DFT results

Calculations on Ru4GeSn (P-6m2) (on the lattice of Pt4GeSn) with DFT-PBE yield a DOS near EF (about ±0.2 eV) of 1.490 states/eV per atom, a spin polarization P close to the Fermi level of -37.10 % and a maximum atom-resolved spin moment of 0.706 Bohr magnetons.
Calculations on TiSi2O6 (C222, #21) (+2% uniaxial strain along [100]) with PET-OMat-S+D3(BJ) (machine-learned potential) yield an E_strain of 2.071 meV per atom and a uniaxial stress (+ tensile, − compressive) of 2.124 GPa.
Calculations on TaNb5N6 (P-62m, #189) (+1.6% biaxial strain in the (0001) plane, other dimensions held) with CHGNet 0.3.0 (machine-learned potential) yield an E_strain of 7.809 meV per atom and an average in-plane normal stress (+ tensile, − compressive) of 6.556 GPa.
Calculations on Ti4CN2 (I4/mmm) with DFT-PBEsol yield a crystal density of 5.080 g/cm^3, a mean nearest-neighbour (NN) spacing of 2.069 angstrom, a unit-cell parameter a of 4.211 angstrom, a c-axis length of 8.534 angstrom and an average distance from the Ti site to its first coordination shell of 2.103 angstrom.
Calculations on HfNb2N3 (P4/mmm, #123) (at 4.5 GPa) with PET-OMAD-S (machine-learned potential) yield an average volume per atom of 10.7 A^3/atom.
With DFT-PBEsol, we obtain for HfCo2 (Fd-3m, #227) an average volume per atom of 12.9 A^3/atom. In the lab, it shows a volume of 13.68 Å³/atom (diffraction).
With PBE0@PBE, we obtain for HfZr3O8 (Pmm2, #25) a calculated band gap of 6.88 eV.
Calculations on PbSnAs2 (R3m, #160) with PET-OMat-S (machine-learned potential) (remark: doubtful: it includes the strain energy of another functional's geometry) yield an E_f of 0.02 eV atom⁻¹.
Calculations on Sr2PbTiO6 (P4/mmm, #123) with DFT-PBEsol yield an average volume per atom of 13.5 A^3/atom.
With DFT-PBEsol, we obtain for SiGe (Cm, #8) a unit-cell parameter a of 7.840 angstrom, a b-axis length of 7.837 angstrom, a c-axis length of 6.786 angstrom, a crystal density of 3.929 g/cm^3, a mean nearest-neighbour (NN) spacing of 2.376 angstrom and a conventional unit-cell parameter β of 125.3 deg.
Calculations on MnSbS3 (R-3, #148) with vdW-DF-C09 yield a net magnetization of 0.00 μB/atom.
With DFT (LDA), we obtain for Ga4As3P (Cm, #8) (-3% biaxial strain in the (001) plane) a calculated minimum direct energy gap of 0.641 eV. When Ga4As3P (alloy, F-43m) is measured, the band gap is 1.72 eV (film, photoluminescence).
Calculations on cubic lead zirconate (Pm-3m, #221) with DFT-PBE yield an average volume per atom of 14.7 A^3/atom. In experiments on PbZrO3 (Pbam), the volume is 14.25 Å³/atom (300 K, diffraction).
With DFT-r2SCAN, we obtain for sodium lanthanum titanate (Fm-3m, #225) an E_f of -3.34 eV atom⁻¹.
With DFT-PBEsol, we obtain for RuCoAl (Cmcm, #63) (+2% biaxial strain in the (001) plane) a unit-cell parameter a of 4.261 angstrom, a b-axis length of 8.639 angstrom, a c-axis length of 4.187 angstrom, a crystal density of 8.058 g/cm^3, a mean nearest-neighbour (NN) spacing of 2.438 angstrom and a minimum first-shell coordination distance d_min of Ru of 2.461 angstrom.
Calculations on Zn2SSe (P3m1, #156) (-3.6% biaxial strain in the (0001) plane) with DFT-r2SCAN yield a strain perpendicular to the (0001) plane of 2.288 %.